Computed values

With DFT (PBE), we obtain for orthorhombic HFeS2 [No. 63] (at 6 GPa) (remark: doubtful) a volume per atom of 13 A^3/atom.
Calculations on trigonal Sn3S2Se4 [No. 156] (+0.75% uniaxial strain along [1-100]) with r2SCAN+D3(BJ) yield a hole eff. mass (directional harmonic avg.) of 0.641 m0, an elastic strain energy of 0.446 meV atom⁻¹ and a uniaxial stress (+ tensile, − compressive) of 0.788 GPa.
Calculations on orthorhombic TaMo3Se8 [No. 44] (-0.5% biaxial strain in the (010) plane) with PBE+D3(BJ) yield a lattice parameter a of 3.302 Å, a b lattice parameter of 25.26 Å, a c-axis lattice parameter of 5.723 Å, a density of 7.658 g/cm^3, a nearest-neighbor distance averaged over all atoms of 2.537 Å and a shortest center-to-vertex distance in the Ta coordination polyhedron of 2.563 Å.
As measured, BaSnS3 (monoclinic) has a density of 4.14 g/cm³ (experimental). With DFT (PBE), we obtain for rhombohedral BaSnS3 [No. 160] a density of 4.393 g/cm^3, a nearest-neighbor distance averaged over all atoms of 2.852 Å, a lattice parameter a of 4.199 Å, a c-axis lattice parameter of 26.16 Å and a Ba-site bond length averaged over the 6 nearest neighbours of 3.141 Å.
Calculations on rhombohedral ordered Mg0.75Zn0.25O [No. 166] with r2SCAN+rVV10 yield a volume per atom of 9 A^3/atom.
Calculations on SmCuGa3 [I-4m2] with DFT (PBE) yield a magnetic moment of 1.2 μB per atom.
Calculations on cubic Rb3Bi [No. 225] (+1.6% uniaxial strain along [110]) with DFT (PBEsol) yield an elastic strain energy of 0.408 meV atom⁻¹ and a uniaxial stress (+ tensile, − compressive) of 0.197 GPa.
Calculations on cubic K2AgMnF6 [No. 225] with SCAN yield a magnetic moment of 0.4 μB per atom.
Calculations on Mo4Cr2B [Fd-3m] with DFT (PBE) yield a volume per atom of 14 A^3/atom.
Calculations on monoclinic Mg5CdO6 [No. 10] (on the lattice of Mg5ZnO6) with DFT (PBE) yield a nearest-neighbor distance averaged over all atoms of 2.088 Å and a Cd-site bond length averaged over the 6 nearest neighbours of 2.255 Å.
With BLYP, we obtain for CoNi2B3 [Amm2] a volume per atom of 8 A^3/atom.
Calculations on trigonal Mg2CdZnTe4 [No. 156] with PET-OMAD-S+D3(BJ) (machine-learned potential) yield a stiffness matrix element C44 of 10.45 GPa, an isotropic Poisson ratio (VRH) of 0.364, a longitudinal wave speed cL in a polycrystal of 3.478 km s⁻¹, a polycrystalline transverse sound velocity of 1.610 km s⁻¹ and an elastic Debye temperature θD of 171.9 K.
When HfTiO4 (orthorhombic alpha-PbO2 type, disordered, Pbcn) is measured, the formation enthalpy is -2034 kJ/mol (powder, 298 K, oxide-melt solution calorimetry with tabulated oxide enthalpies). With r2SCAN meta-GGA, we obtain for rhombohedral ordered Hf0.5Ti0.5O2 [No. 166] (remark: doubtful: it includes the strain energy of another functional's geometry) a ΔEf of -3.4 eV/atom.
As measured, SiC (cubic, beta, F-43m) has a formation enthalpy of -65.3 kJ/mol (298.15 K). Calculations on 19H-SiC with RPBE (remark: doubtful: it includes the strain energy of another functional's geometry) yield a ΔEf of -0.2 eV/atom.
Calculations on monoclinic RhPt3O8 [No. 10] with HSE03 yield a magnetic moment of 0.1 μB per atom.
Calculations on monoclinic CuGaBr4 [No. 12] (-0.5% uniaxial strain along [010]) with PBE+D3(BJ) yield an elastic strain energy of 0.251 meV atom⁻¹.